DFT results

DFT (r2SCAN) gives tetragonal RhIn2 intermetallic in P4/mmm an atomic volume of 21.1 A^3/atom.
r²SCAN+rVV10 gives tetragonal ordered Hg0.2Zn0.8S in I-4 an atomic volume of 20.4 A^3/atom.
DFT (r2SCAN) gives hexagonal titanium germanide (Ti2Ge) in P6_3/mmc an atomic volume of 15.6 A^3/atom.
DFT (LDA) gives hexagonal magnesium iridium silicide (Mg2IrSi) in P6_3/mmc an atomic volume of 16.0 A^3/atom.
r²SCAN+rVV10 gives orthorhombic strontium manganese arsenide (Sr2MnAs2) in Cmc2_1 an atomic volume of 27.5 A^3/atom.
DFT (r2SCAN) predicts that cubic lithium hafnium nitride (LiHf3N4) in Pm-3m has an atomic volume of 11.0 A^3/atom.
DFT (r2SCAN) predicts that tetragonal tantalum monoarsenide (TaAs) in I4_1md has an atomic volume of 17.3 A^3/atom.
DFT (r2SCAN) gives hexagonal Zr2Mo3Ir intermetallic in P6_3/mmc an atomic volume of 17.7 A^3/atom.
HSEsol gives monoclinic Ag16Cd7SnSi8S32 in Cm an atomic volume of 21.8 A^3/atom.
DFT (r2SCAN) gives rhombohedral BaNiIr2 intermetallic in R3m an atomic volume of 22.6 A^3/atom.
DFT (r2SCAN) gives HoTi2Al4 in I4/mmm an atomic volume of 18.2 A^3/atom.
DFT (r2SCAN) predicts that orthorhombic zirconium diphosphide (ZrP2) in Pnma (nonmagnetic calculation) has an atomic volume of 16.8 A^3/atom. Measurements on ZrP2 (Pnma) find a volume of 16.69 Å³/atom (diffraction).
r²SCAN+rVV10 gives monoclinic YSbSe3 in P2_1/m an atomic volume of 28.4 A^3/atom.
DFT (r2SCAN) gives tetragonal Fe7Al intermetallic in P4/mmm an atomic volume of 12.1 A^3/atom.
DFT (r2SCAN) gives rhombohedral aluminium monosulfide (AlS) in R3m an atomic volume of 22.7 A^3/atom.
r²SCAN+rVV10 predicts that orthorhombic CuGeAsS in Pmn2_1 has an atomic volume of 19.8 A^3/atom.